Calculated properties

Calculations on the (001) surface of Pd4Al (P213) (13.2 Å film) with DFT (r2SCAN) yield an electron work function of 4.64 eV.
Calculations on Ta2RuCo3Ni2 (Cmmm) with DFT (r2SCAN) yield a density of states within about 0.4 eV of the Fermi energy of 0.473 states/eV per atom, a near-E_F spin polarization of -54.82 %, an isotropic shear modulus μ (Hill approximation) of 124.5 GPa, an isotropic Young's modulus in the Voigt–Reuss–Hill (VRH) scheme of 317.5 GPa, a largest single-site spin moment (m_max) of 1.148 Bohr magnetons and an excess enthalpy over a mechanical mixture of Cmmm Ta2RuCo5 and Cmmm Ta2RuNi5 of -46.93 meV/atom.
With LAK, we obtain for PtCo2NiGe4 (Pm) (remark: doubtful: it includes the strain energy of another functional's geometry) a heat of formation of -0.08 eV/atom.
With r2SCAN+SOC, we obtain for the (10-11) Sr4S3 surface (R-3m) (7.3 Å thick) (remark: doubtful: it includes the strain energy of another functional's geometry) an E_surf of 0.87 J/m².
Calculations on substitutional strontium on the barium site (site 3 of 3) in Ba4Nb2O9 (P6_3/m) (1 out of 8) with DFT (LDA) (remark: doubtful: it includes the strain energy of another functional's geometry) yield a substitution energy of -0.14 eV.
With DFT (PBEsol), we obtain for a neutral silicon vacancy defect (site 6 of 6) in Sn2Si6C7Ge (Cm) (32-site supercell, all Δμ = 0 relative to the elemental phases) (remark: doubtful: the cell, or its vacuum, may be too small for this result) a formation energy E_f of 5.33 eV.
Calculations on substitutional nitrogen on the boron site in CrB4 (Immm) (1 out of 24) with DFT (LDA) yield a density of states within about 0.4 eV of the Fermi energy of 0.146 states/eV per atom.
With DFT (PBEsol), we obtain for the (10-10) Sc4PdNi2Zn surface (R-3m) (5.2 Å thick) a density of states within about 0.2 eV of the Fermi energy of 0.901 states/eV per atom.
Calculations on substitutional manganese on the aluminum site in orthorhombic perovskite ScAlO3 (1 out of 8) with AK13 yield a total magnetic moment per cell of 4 Bohr magnetons and a largest single-site spin moment (m_max) of 3.723 Bohr magnetons.
Calculations on K substituting for Ti in Ti2Rh (I4/mmm) (1 in 18) with DFT (r2SCAN) yield a substitution energy of 5.92 eV.
With HISS, we obtain for substitutional tin on the hafnium site in HfTa2N (P4/nmm) (1 out of 8) a density of states within about 0.4 eV of the Fermi energy of 0.460 states/eV per atom.
Calculations on the (100) surface of FrNa2P (Pmmn) (7.4 Å film) with hybrid DFT (HSE06) yield an electron affinity χ of 2.60 eV.
With hybrid DFT (HSE06), we obtain for a neutral H interstitial in Pd2P (P31m) (27-atom cell, P-rich) (remark: doubtful: it includes the strain energy of another functional's geometry) a formation energy E_f of 0.69 eV.
Calculations on ZrTiO4 (C2/m) with DFT (r2SCAN) yield a theoretical E_gap of 3.14 eV. Experiment gives ZrTiO4 (alloy, Pbcn) a band gap of 3.65 eV (diffuse reflectance at room temperature).
With DFT (r2SCAN), we obtain for the (10-10) Mg4IrRh3 surface (R-3m) (6.3 Å thick) a density of states within about 0.2 eV of the Fermi energy of 0.727 states/eV per atom.
Calculations on the (110) Zr2NbIn surface (P4/mmm) (5.0 Å thick) with HSE12s+SOC yield a theoretical E_gap of 0.00 eV.
Calculations on KNaCdSnS4 (I-4) with hybrid DFT (HSE06) yield a theoretical E_g^dir of 3.068 eV and a harmonic mean of the directional hole effective masses of 0.961 m0.
With DFT (LDA), we obtain for the (100) TiMo6 surface (Fmmm) (6.3 Å thick) (remark: doubtful: it includes the strain energy of another functional's geometry) an E_surf of 3.63 J/m².
Calculations on a neutral S vacancy in HfAg3S4 (P-43m) (32-atom cell) with DFT (PBEsol) yield a density of states within about 0.4 eV of the Fermi energy of 0.518 states/eV per atom.
Calculations on In3Al2N3P2 (Cm) with optB88-vdW yield a theoretical E_gap of 0.00 eV.
Calculations on the (100) surface of Fe8Pt (I4/mmm) (8.6 Å film) with PBEsol+DMFT yield a largest persistent d-electron local moment in the paramagnet of 2.721 Bohr magnetons and a max. d-shell μ_inst of 2.882 Bohr magnetons.
With hybrid DFT (HSE06), we obtain for a neutral oxygen vacancy defect in K2TaSnO6 (Fm-3m) (30-site supercell, all Δμ = 0 relative to the elemental phases) (remark: doubtful: it includes the strain energy of another functional's geometry) a formation energy E_f of -1.89 eV.
With hybrid DFT (HSE06), we obtain for the (001) surface of Cu2Al (I41/amd) (5.6 Å film) (remark: doubtful: it includes the strain energy of another functional's geometry) an E_surf of 1.51 J/m².
With HSE06+D3(BJ), we obtain for ordered MoReS2.5Se1.5 (Pm) an atomic volume of 17.3 Å3/atom.
Calculations on Zn3Cd5SeTe7 (Pmm2) with M08-SO yield a theoretical E_gap of 2.75 eV.
With SOGGA, we obtain for the (11-20) ZrNbAlC surface (P-6m2) (6.3 Å thick) (remark: doubtful: it includes the strain energy of another functional's geometry) an E_surf of 2.54 J/m².
With r2SCAN+D3(BJ)-ATM, we obtain for RuO2 (Pa-3) a density of states within about 0.4 eV of the Fermi energy of 0.507 states/eV per atom.
Calculations on an ultrathin sheet of ZrSnTe2S2 with DFT (r2SCAN) (remark: doubtful: the cell and its end members may not have kept one structure) yield a mixing enthalpy ΔH_mix with respect to ZrSnTe4 and ZrSnS4 in the same 2D structure of 54.20 meV/atom.
With DFT (PBEsol), we obtain for substitutional phosphorus on the indium site in TlSe-type In0.5Ga0.5Te (I4/mcm) (1 out of 8) (remark: doubtful: the moment doesn't fit the electron count, so bands are partly filled on this k-mesh) a total magnetic moment per cell of 1.753 Bohr magnetons and a largest single-site spin moment (m_max) of 0.454 Bohr magnetons.
Calculations on substitutional arsenic on the nitrogen site in SrNbNO2 (Ima2) (1 out of 6) with hybrid DFT (HSE06) (remark: doubtful: it includes the strain energy of another functional's geometry) yield a substitution energy of 3.36 eV.
With DFT (PBEsol), we obtain for the (10-10) EuCdSn surface (P6_3mc) (4.2 Å thick) (remark: doubtful) a density of states within about 0.2 eV of the Fermi energy of 1.417 states/eV per atom.
With HISS, we obtain for the (100) CeNi2Si2 surface (I4/mmm) (4.0 Å thick) an electron work function of 3.90 eV.